compound  space group  method  theoretical minimum vertical band gap [eV]  measured
cubic hafnium oxide  Fm-3m  GLLB-SC  6.655  HfO2 (monoclinic, P21/c): smallest direct gap 5.61 eV (powder, 300 K, diffuse reflectance)